Calculated properties

Calculations on hcp dysprosium with optB86b-vdW yield an isotropic shear modulus of 25.6 GPa, an E (polycrystalline average) of 63.9 GPa, an isotropic Poisson's ratio of 0.250, a single-crystal elastic constant C11 of 73.4 GPa, a single-crystal elastic constant C12 of 22.1 GPa and a single-crystal elastic constant C13 of 26.5 GPa. Measurements on it find a shear modulus of 25.4 GPa (hcp), a Young's modulus of 63.1 GPa (hcp), a Poisson's ratio of 0.247 (hcp, 300 K), a C11 of 74 GPa (single crystal), a C12 of 25.5 GPa (295 K, measured values compiled by Hearmon) and a C13 of 21.8 GPa (hexagonal, single crystal, 298 K).
Calculations on hexagonal zinc sulfide with rev-vdW-DF2 yield an isotropic shear modulus of 32.4 GPa, an E (polycrystalline average) of 84.5 GPa, an isotropic Poisson's ratio of 0.305, a single-crystal elastic constant C11 of 118 GPa, a single-crystal elastic constant C12 of 55.3 GPa and a single-crystal elastic constant C13 of 40.6 GPa. As measured, it has a shear modulus of 33.3 GPa (single crystal), a Young's modulus of 87.3 GPa (single crystal), a Poisson's ratio of 0.31 (single crystal), a C11 of 131.2 GPa, a C12 of 66.3 GPa and a C13 of 50.9 GPa.
Calculations on 211 MAX phase vanadium aluminum carbide with B3LYP yield an isotropic shear modulus of 133 GPa, an E (polycrystalline average) of 320 GPa, an isotropic Poisson's ratio of 0.204, a single-crystal elastic constant C11 of 349 GPa, a single-crystal elastic constant C12 of 67.5 GPa and a single-crystal elastic constant C13 of 118 GPa. In the lab, it shows a shear modulus of 116 GPa (polycrystal, ultrasonic speeds of sound), a Young's modulus of 283 GPa (211 MAX phase) and a Poisson's ratio of 0.2 (211 MAX phase).
With GGA-PBE, we obtain for Fe7C3 [Pnma] an isotropic shear modulus of 96.6 GPa, an E (polycrystalline average) of 256 GPa, an isotropic Poisson's ratio of 0.325, a single-crystal elastic constant C11 of 363 GPa, a single-crystal elastic constant C12 of 170 GPa and a single-crystal elastic constant C13 of 172 GPa.
With optB88-vdW, we obtain for monoclinic Ca4GdO(BO3)3 (GdCOB) [#8] an isotropic shear modulus of 42.1 GPa, an E (polycrystalline average) of 111 GPa, an isotropic Poisson's ratio of 0.322, a single-crystal elastic constant C11 of 169 GPa, a single-crystal elastic constant C12 of 67.5 GPa and a single-crystal elastic constant C13 of 83.1 GPa.
Calculations on cubic scandium fluoride with r²SCAN+rVV10 yield an isotropic shear modulus of 44.1 GPa, an E (polycrystalline average) of 115 GPa, an isotropic Poisson's ratio of 0.308, a single-crystal elastic constant C11 of 263 GPa, a single-crystal elastic constant C12 of 18.8 GPa and a single-crystal elastic constant C13 of 18.8 GPa.
With AM05, we obtain for sillenite bismuth silicon oxide an isotropic shear modulus of 29.8 GPa, an E (polycrystalline average) of 75.7 GPa, an isotropic Poisson's ratio of 0.272, a single-crystal elastic constant C11 of 114 GPa, a single-crystal elastic constant C12 of 25.7 GPa and a single-crystal elastic constant C13 of 25.7 GPa. Experiment gives Bi12SiO20 (I23) a shear modulus of 33 GPa, a Young's modulus of 84 GPa, a Poisson's ratio of 0.28, a C11 of 128 GPa (cubic, single crystal) and a C12 of 29.7 GPa (cubic, single crystal, 298 K).
With GGA-PBEsol, we obtain for triclinic FeGeO6H6 [#1] an isotropic shear modulus of 55.3 GPa, an E (polycrystalline average) of 139 GPa and an isotropic Poisson's ratio of 0.253.
Calculations on TbPO4 [I41/amd] with vdW-DF2 yield an isotropic shear modulus of 59.4 GPa, an E (polycrystalline average) of 155 GPa, an isotropic Poisson's ratio of 0.307, a single-crystal elastic constant C11 of 253 GPa, a single-crystal elastic constant C12 of 24.7 GPa and a single-crystal elastic constant C13 of 88.7 GPa.
Calculations on antifluorite beryllium carbide with GGA-PBEsol yield an isotropic shear modulus of 237 GPa, an E (polycrystalline average) of 514 GPa, an isotropic Poisson's ratio of 0.0843, a single-crystal elastic constant C11 of 581 GPa, a single-crystal elastic constant C12 of 18.8 GPa and a single-crystal elastic constant C13 of 18.8 GPa. Measurements on it find a Young's modulus of 314.4 GPa (CaF2 type) and a Poisson's ratio of 0.1.
Calculations on C15 Al2Ca [#227] with AM05 yield an isotropic shear modulus of 45.3 GPa, an E (polycrystalline average) of 109 GPa, an isotropic Poisson's ratio of 0.203, a single-crystal elastic constant C11 of 122 GPa, a single-crystal elastic constant C12 of 30.6 GPa and a single-crystal elastic constant C13 of 30.6 GPa. Measurements on it find a Young's modulus of 85.5 GPa (nanoindentation) and a C11 of 97 GPa.
With revPBE, we obtain for CsCl-type ammonium chloride [#215] an isotropic shear modulus of 7.06 GPa, an E (polycrystalline average) of 18.6 GPa, an isotropic Poisson's ratio of 0.314, a single-crystal elastic constant C11 of 36.9 GPa, a single-crystal elastic constant C12 of 6.5 GPa and a single-crystal elastic constant C13 of 6.5 GPa.
With rev-vdW-DF2, we obtain for tetragonal Be4B (tetraberyllium boride) [#129] an isotropic shear modulus of 150 GPa, an E (polycrystalline average) of 331 GPa, an isotropic Poisson's ratio of 0.104, a single-crystal elastic constant C11 of 372 GPa, a single-crystal elastic constant C12 of -13.0 GPa and a single-crystal elastic constant C13 of 57.7 GPa. In experiments on it, the shear modulus is 135 GPa (ceramic, contains BeO and BeB2 impurities, some porosity) and the Poisson's ratio is 0.094 (ceramic, 1.5% voids).
With rVV10, we obtain for alpha-molybdenum disilicide [#139] an isotropic shear modulus of 176 GPa, an E (polycrystalline average) of 407 GPa, an isotropic Poisson's ratio of 0.154, a single-crystal elastic constant C11 of 379 GPa, a single-crystal elastic constant C12 of 103 GPa and a single-crystal elastic constant C13 of 81.2 GPa. Experimentally, it has a shear modulus of 162.9 GPa (tetragonal, 298 K, about 95% dense, 5.966 g/cc), a Young's modulus of 407 GPa (ceramic, sintered), a Poisson's ratio of 0.165 (tetragonal), a C11 of 410 GPa (C11b, single crystal, 0 K values), a C12 of 104.2 GPa and a C13 of 83.8 GPa.
With optB86b-vdW, we obtain for cubic CaB6 (calcium hexaboride) [#221] an isotropic shear modulus of 83.8 GPa, an E (polycrystalline average) of 212 GPa, an isotropic Poisson's ratio of 0.267, a single-crystal elastic constant C11 of 438 GPa, a single-crystal elastic constant C12 of 9.2 GPa and a single-crystal elastic constant C13 of 9.2 GPa. In experiments on it, the Young's modulus is 451.11 GPa (293 K).
With BEEF-vdW, we obtain for rock-salt magnesium sulfide [#225] an isotropic shear modulus of 52.8 GPa, an E (polycrystalline average) of 128 GPa, an isotropic Poisson's ratio of 0.212, a single-crystal elastic constant C11 of 137 GPa, a single-crystal elastic constant C12 of 42.6 GPa and a single-crystal elastic constant C13 of 42.6 GPa.